First-principles data

Within PBEsol, IrMoO$_5$ (Amm2, No. 38) is found to have a lattice constant a of 3.753 Å, a lattice parameter b of 3.908 Å, a cell length c of 12.34 Å, a mass per unit volume of 6.754 g/cm3, a mean distance to the closest neighbouring atom of 1.883 Å and a shortest O–neighbor distance in the first coordination shell of 1.777 Å. Within PBEsol, GeSi7 (R3) (-3% biaxial strain in the (0001) plane) is found to have a lattice constant a of 9.131 Å, a cell length c of 5.854 Å, a mass per unit volume of 3.173 g/cm3, a mean distance to the closest neighbouring atom of 2.340 Å, a shortest Ge–neighbor distance in the first coordination shell of 2.380 Å and a distance from germanium to the furthest atom in its first coordination sphere of 2.395 Å. Ge3Si5 (Amm2) (-2% biaxial strain in the (100) plane) was studied in PBEsol, where its lattice constant a equals 3.947 Å, its lattice parameter b equals 7.642 Å, its cell length c equals 10.79 Å, its mass per unit volume equals 3.655 g/cm3, its mean distance to the closest neighbouring atom equals 2.345 Å and its shortest Ge–neighbor distance in the first coordination shell equals 2.362 Å. ordered Cd$_{0.5}$Hg$_{0.5}$InAlO$_4$ (Pm, No. 6) (-1.6% equibiaxial strain in (001)) was studied in PBE, where its lattice constant a equals 5.712 Å, its lattice parameter b equals 3.298 Å, its cell length c equals 9.520 Å, its mass per unit volume equals 6.848 g/cm3, its mean distance to the closest neighbouring atom equals 2.017 Å and its shortest In–neighbor distance in the first coordination shell equals 2.168 Å. Ru$_2$CoNiSi$_8$ (Cm, No. 8) (under uniaxial strain of -3% in the [001] direction) was studied in r2SCAN, where its lattice constant a equals 12.58 Å, its lattice parameter b equals 3.803 Å, its cell length c equals 6.764 Å, its mass per unit volume equals 5.609 g/cm3, its mean distance to the closest neighbouring atom equals 2.289 Å and its shortest Ni–neighbor distance in the first coordination shell equals 2.268 Å. Within r2SCAN, MgVO$_3$ (Cmcm, No. 63) is found to have a lattice constant a of 5.247 Å, a lattice parameter b of 10.11 Å, a cell length c of 5.225 Å, a mass per unit volume of 2.953 g/cm3 and a mean distance to the closest neighbouring atom of 1.827 Å. Within PBE+D3(BJ), SnPtS$_4$ (P3m1, No. 156) (+0.8% equibiaxial strain in (0001)) is found to have a lattice constant a of 3.639 Å, a cell length c of 10.83 Å, a mass per unit volume of 5.912 g/cm3, a mean distance to the closest neighbouring atom of 2.491 Å, a shortest S–neighbor distance in the first coordination shell of 2.407 Å and a distance from sulfur to the furthest atom in its first coordination sphere of 2.576 Å. KBiHf$_2$O$_6$ (C2/m, No. 12) was studied in PBE, where its lattice constant a equals 11.87 Å, its lattice parameter b equals 5.756 Å, its cell length c equals 5.934 Å, its mass per unit volume equals 6.259 g/cm3, its mean distance to the closest neighbouring atom equals 2.102 Å and its cell angle beta (conventional cell) equals 113.4 degrees. HfZr$_2$O$_6$ (I4/mmm, No. 139) (external pressure of 3 GPa) was studied in PBEsol, where its lattice constant a equals 3.558 Å, its cell length c equals 15.10 Å, its mass per unit volume equals 7.937 g/cm3, its mean distance to the closest neighbouring atom equals 2.176 Å, its shortest Zr–neighbor distance in the first coordination shell equals 2.182 Å and its distance from zirconium to the furthest atom in its first coordination sphere equals 2.184 Å. Within PBE, ordered Si$_{0.5}$Ge$_{0.5}$ (I$\bar{4}$m2, No. 119) is found to have a lattice constant a of 5.029 Å, a cell length c of 2.737 Å, a mass per unit volume of 4.833 g/cm3 and a mean distance to the closest neighbouring atom of 2.606 Å. Rb2PtCl4 (P4/mmm) (+1% uniaxial strain along [110]) was studied in PBEsol, where its lattice constant a equals 7.168 Å, its cell length c equals 4.387 Å, its mass per unit volume equals 3.742 g/cm3, its mean distance to the closest neighbouring atom equals 2.603 Å, its shortest Cl–neighbor distance in the first coordination shell equals 2.306 Å and its distance from chlorine to the furthest atom in its first coordination sphere equals 2.306 Å. Te (C2/m, No. 12) was studied in PBEsol, where its lattice constant a equals 7.544 Å, its lattice parameter b equals 4.356 Å, its cell length c equals 5.671 Å, its mass per unit volume equals 6.821 g/cm3, its mean distance to the closest neighbouring atom equals 3.122 Å and its cell angle beta (conventional cell) equals 90.01 degrees. When Te (amorphous) is measured, the density is 6 g/cm³ (293 K). Mg$_2$SnO$_4$ (Pbam, No. 55) was studied in PBEsol, where its lattice constant a equals 5.168 Å, its lattice parameter b equals 9.826 Å, its cell length c equals 3.076 Å, its mass per unit volume equals 4.919 g/cm3 and its mean distance to the closest neighbouring atom equals 2.035 Å. As measured, Mg2SnO4 (Fd-3m) has a density of 4.74 g/cm³. Within PBE, Ga2NAs (P3m1) is found to have a lattice constant a of 3.646 Å, a cell length c of 12.07 Å, a mass per unit volume of 5.460 g/cm3 and a mean distance to the closest neighbouring atom of 2.139 Å. trigonal InGaAl4Sb6 (#156) was studied in PBE, where its lattice constant a equals 4.453 Å, its cell length c equals 21.79 Å, its mass per unit volume equals 4.541 g/cm3, its mean distance to the closest neighbouring atom equals 2.705 Å, its shortest Sb–neighbor distance in the first coordination shell equals 2.684 Å and its distance from antimony to the furthest atom in its first coordination sphere equals 2.857 Å. Within PBEsol, FeB (Pnma, No. 62) (under uniaxial strain of +2.4% in the [010] direction) is found to have a lattice constant a of 5.231 Å, a lattice parameter b of 3.011 Å, a cell length c of 3.939 Å, a mass per unit volume of 7.135 g/cm3, a mean distance to the closest neighbouring atom of 1.960 Å and a shortest B–neighbor distance in the first coordination shell of 1.821 Å. In the lab, FeB (Pnma) shows a = 5.51, b = 2.95, c = 4.06 Å (powder, room-temperature XRD, on the paper's own axes). In the lab, unstrained FeB (Pnma) shows a density of 6.75 g/cm³.